DFT results

Within RS-DDH, LiAlSe₂ [I4̄2d, no. 122] is found to have a calculated smallest direct gap of 4.470 eV. As measured, LiAlSe2 (Pna21) has a band gap of 3.6 eV (powder, optical band gap).
Within PBEsol, Lu₂Sn₂O₇ [C2/m, no. 12] (remark: without LO-TO splitting) is found to have a top optical phonon of 881 cm⁻¹.